{"formula": "O8Ti3Zr", "sg": "C222, #21", "case": "ε = +3% along [001], all other strain components zero", "xc": "LDA", "electron effective mass m* [m₀]": 0.62}
{"formula": "Al5InWO12", "sg": "P1", "case": "-0.5% biaxial strain in the (001) plane", "xc": "PBE", "electron effective mass m* [m₀]": 2.93}
{"formula": "S7SeW4", "sg": "P3m1, #156", "case": "shear strain of +3.6% between the [1-100] and [0001] directions", "xc": "GFN1-xTB (tight binding)", "electron effective mass m* [m₀]": 0.60}
{"formula": "GeZr2O6", "sg": "C2", "xc": "PBEsol", "electron effective mass m* [m₀]": 1.16}
{"formula": "GeO6Si2", "sg": "C222, #21", "case": "+2% (010) biaxial strain, out-of-plane dimension fixed", "xc": "PBEsol", "electron effective mass m* [m₀]": 0.54}
{"formula": "CdMg2O4Zn", "sg": "P4/mmm, #123", "case": "at 6 gigapascals", "xc": "PBEsol", "remark": "doubtful: the gap is so narrow that the bands may be inverted", "electron effective mass m* [m₀]": 0.22}
{"formula": "Al3As5Ga2", "sg": "R3m, #160", "xc": "PBE", "electron effective mass m* [m₀]": 0.06}
{"formula": "AgNbS3", "sg": "R3c, #161", "xc": "PBEsol", "remark": "doubtful: the gap is so narrow that the bands may be inverted", "electron effective mass m* [m₀]": 0.42}
{"formula": "Mg2PBr", "sg": "R3m", "xc": "r²SCAN+rVV10", "electron effective mass m* [m₀]": 0.23}
{"formula": "O6Pb2SnTi", "sg": "P4/mmm, #123", "xc": "AM05", "remark": "doubtful", "electron effective mass m* [m₀]": 0.71}
{"formula": "h-BN", "sg": "P63/mmc", "case": "-1.2% biaxial strain in the (0001) plane", "xc": "vdW-DF-cx", "electron effective mass m* [m₀]": 0.45}
{"formula": "BiSb3SeTe5", "sg": "R3m, #160", "xc": "r²SCAN+D4", "remark": "doubtful: the gap is so narrow that the bands may be inverted", "electron effective mass m* [m₀]": 0.16}
{"formula": "Cl3I3Na2Pb2", "sg": "P-4m2, #115", "case": "at 0.5 gigapascals", "xc": "LDA", "electron effective mass m* [m₀]": 0.35}
{"formula": "defect chalcopyrite CdGa2Se4", "xc": "rSCAN", "electron effective mass m* [m₀]": 0.16, "experiment": "electron mass 0.14 m_e (single crystal, 13 K, analysis of measured exciton spectra)"}
{"formula": "BiMnNa", "sg": "P4/nmm, #129", "xc": "TASK", "electron effective mass m* [m₀]": 1.32}
{"formula": "Ca2HfO6Sn", "sg": "P4/mmm, #123", "xc": "PBE", "electron effective mass m* [m₀]": 0.33}